Calculated properties

Task: estimate the DFT (PBEsol) result for Mg$_2$Cd$_2$SeS$_3$ in Cm.
Answer: bulk modulus B 57 GPa

Task: estimate the PET-OMat-S (machine-learned potential) result for the (100) surface of Ga3P2As in I-4m2 (3.9 Å film).
Answer: surface energy per unit area 0.52 J m-2

Task: estimate the PET-OMAD-S (machine-learned potential) result for Ti incorporated on the Zr sublattice in ZrNb$_3$C$_4$ in R$\bar{3}$m (1 out of 4).
Answer: ΔE$_{sub}$ 0.22 eV

Task: estimate the DFT (PBE) result for TiIn$_3$O$_6$ in R3 (remark: doubtful).
Answer: density of states N(E) averaged over approximately E$_F$ ± 0.4 eV 0.285 states/eV per atom and spin polarisation near the Fermi level 35.73 %

Q: What does DFT (PBE) give for ordered Ta$_{0.4}$Nb$_{0.6}$N (100) in C2 (5.2-Å-thick slab)?
A: The E$_{vac}$ − E$_{CBM}$ is 3.21 eV.

Q: What does DFT (PBEsol) give for ZnNiTe$_2$ (10$\bar{1}$0) in P$\bar{3}$m1 (3.7-Å-thick slab)?
A: The surface energy per unit area is 0.46 J m-2.

Task: estimate the DFT (PBEsol) result for Ga$_3$Al$_5$Sb$_7$As in P1 (remark: doubtful: it includes the strain energy of another functional's geometry).
Answer: formation energy -0.14 eV per atom

Task: estimate the DFT-LDA result for W incorporated on the Ta sublattice in ferroelectric LiTaO$_3$ (1 out of 8).
Answer: calculated largest energy gap near the Fermi level 2.819 eV and calculated highest occupied to lowest unoccupied eigenvalue gap 0.000 eV
In experiments on undoped LiTaO3 (R3c), the optical gap is 4.64 eV (single crystal, optical absorption).